Simulation summary

AlTlF<sub>4</sub> [C2/c] by PBE0 → magnetic moment 0.00 μ_B/atom
Pd<sub>2</sub>Te<sub>3</sub> [R-3m] by r2SCAN+rVV10, from the Fermi surface → directionally averaged Drude plasma energy 4.46 eV
In<sub>2</sub>Pd<sub>8</sub>Sb [P4/mmm] by r2SCAN → crystal density 10.78 g cm⁻³, E<sub>hull</sub> (compound itself excluded from the hull) 4 meV per atom, cohesion energy 4.14 eV atom⁻¹, density of states at the Fermi level 0.24 per eV per atom
Co<sub>24</sub>Fe<sub>5</sub> [I-43m] by r2SCAN → crystal density 8.80 g cm⁻³, E<sub>hull</sub> (compound itself excluded from the hull) 61 meV per atom, cohesion energy 4.73 eV atom⁻¹, density of states at the Fermi level 0.93 per eV per atom
Mo<sub>6</sub>Nb [R-3m], (10-14) surface plane by r2SCAN → work function φ 4.13 eV
BiNbTi<sub>2</sub> [P4<sub>2</sub>/mmc], (211) surface plane by LDA → E<sub>surf</sub> 1.61 J/m²
ordered Hg<sub>0.25</sub>Zn<sub>0.75</sub>Te [I-42m], temperature: 300 by r2SCAN → maximum directional lattice thermal conductivity at 300 K from the Boltzmann transport equation with r2SCAN 2.95 W/(m K), κ<sub>L</sub> (avg., isotopically pure, 300 K, r2SCAN-BTE) 2.88 W/(m K), four-phonon (4ph) share of scattering among the phonons responsible for heat transport at 300 K from the Peierls–Boltzmann equation in r2SCAN 21.6 %, phonon MFP at 50% of cumulative κ<sub>L</sub> at 300 K from the Boltzmann transport equation with r2SCAN 73.8 nm, a-axis lattice thermal conductivity at 300 K (r2SCAN, phonon BTE) 2.95 W/(m K), lattice thermal cond. κ<sub>latt</sub> ∥ b (T = 300 K, r2SCAN, Boltzmann eq.) 2.95 W/(m K)
LiAlSe2 [I-42d] by HSE06 → calculated energy gap 3.93 eV; vs experiment: LiAlSe2 (Pna21): band gap = 3.6 eV (powder, optical band gap)
RuTbCa<sub>2</sub>O<sub>6</sub> [P2<sub>1</sub>/c] by HSE06 (remark: 4f levels left out) → calculated energy gap 2.51 eV
Ru<sub>3</sub>ThSi<sub>2</sub> [P6/mmm] by r2SCAN → crystal density 10.00 g cm⁻³, E<sub>hull</sub> (compound itself excluded from the hull) 56 meV per atom, cohesion energy 6.46 eV atom⁻¹, density of states at the Fermi level 0.53 per eV per atom
MoPt4 [Immm], spin-orbit: if heavy by Eliashberg theory (on r2SCAN's linear response, with PBEsol's spin-orbit correction) → isotropic Migdal–Eliashberg critical temperature 0.9 K, anisotropic Migdal–Eliashberg critical temperature T<sub>c</sub> (r²SCAN, SOC-corrected where applicable) 3.0 K, dimensionless e-ph coupling constant 0.50, logarithmic average phonon frequency ω<sub>log</sub> in r2SCAN, including any spin-orbit correction 12.6 meV, linear specific heat coefficient γ<sub>el</sub> (r2SCAN, incl. any SOC correction) 16.14 mJ/(mol K²), intrinsic London penetration depth from r²SCAN, with any correction for spin-orbit coupling 49 nm
YTaGe [P4/nmm] by r2SCAN+rVV10 → hyperbolic bandwidth 0.00 eV, chroma C* 3, CIE L* 74, CIE a* 2, colour coordinate b* -1, lowest of the three principal plasma energies 1.98 eV
MgBa<sub>4</sub>Si<sub>2</sub>N<sub>6</sub> [Fddd] by r2SCAN → rigidity modulus 31 GPa, elastic modulus 83 GPa
Ti2ZnIn [P4/mmm] by PBEsol → enthalpy of formation -0.20 eV atom⁻¹
Ni<sub>6</sub>FeGe [Fm-3m] by r2SCAN → incompressibility 210 GPa
Ga<sub>2</sub>La<sub>2</sub>Se [R-3m] by r2SCAN+D4 → average volume per atom 25.7 Å^3/atom